* ordered Ga₀.₇₅Al₀.₂₅As (R3m, No. 160): HSEsol calculated lowest direct bandgap 1.498 eV; vs lab value: Ga0.75Al0.25As (alloy, F-43m): band gap 1.81 eV (film, 300 K, direct, reflectivity)
* Cu₃Fe₃MoO₈ (R-3m, No. 166): PBE+U calculated band gap on the k-point mesh, which may exceed the true gap (0 if below 0.1 eV) 0.00 eV
* ordered Cs₀.₂₅K₀.₇₅ (Fm-3m, No. 225): LDA calculated band gap 0.0 eV
* As₂ScB₃N₆ (P3m1, No. 156): GFN1-xTB (tight binding) V/N 10 A^3/atom
* TaP (I4₁md, No. 109): GGA-PBEsol C44 121.4 GPa, ν_H 0.261, longitudinal sound velocity v_l (polycrystalline) 5.832 km/s, S-wave velocity of the polycrystalline material 3.318 km/s, Debye temperature (elastic) 440.8 K
* ordered Mg₀.₅Cd₀.₅Te (P-4m2, No. 115): GGA-PBEsol unit-cell edge length a 4.582 Å, unit-cell edge length c 6.437 Å, D_calc 4.814 g cm⁻³, average nearest-neighbor distance 2.793 Å
* ordered Al₀.₅Ga₀.₅As₀.₅P₀.₅ (Pmm2, No. 25), (010) in-plane biaxial strain of -2.4%: r2SCAN+rVV10 electron effective mass m* 0.34 mₑ
* hexagonal-diamond Ge (P63/mmc): GGA-PBEsol V/N 23 A^3/atom; vs lab value: Ge (Fd-3m): volume 22.64 Å³/atom (298 K, diffraction)
* ordered BaZr₀.₅Ti₀.₅O₃ (Fm-3m, No. 225): GGA-PBEsol D_calc 6.273 g cm⁻³, average nearest-neighbor distance 2.169 Å, unit-cell edge length a 8.142 Å, ⟨d_NN⟩ (Ba site, 4-fold coordination) 2.879 Å
* CdMnSSe (R3m, No. 160): GGA-PBEsol (remark: not the ground state) heat of formation -0.4 eV/atom
* Sr₄As₂O (I4/mmm, No. 139), +1.5% uniaxial strain parallel to [110]: HSE06@PBE calculated lowest direct bandgap 2.002 eV
* ordered Sc₀.₈In₀.₂N (R-3m, No. 166): r2SCAN+rVV10 calculated lowest direct bandgap 1.811 eV
* β-V2O5 (P21/m): r2SCAN+rVV10 V/N 11 A^3/atom; vs lab value: V2O5 (Pmmn): volume 12.91 Å³/atom (diffraction)
* C15 CaPd2 (Fd-3m): GGA-PBEsol D(E) averaged from about 0.2 eV below to about 0.2 eV above E_F 0.571 states/eV per atom
* ordered ZrS₀.₅Se₁.₅, atomically thin sheet: HSE03 calculated lowest direct bandgap 1.553 eV
* ordered Cs₀.₅K₀.₅SnBr₃ (P4/mmm, No. 123): HSE06@PBE calculated lowest direct bandgap 0.878 eV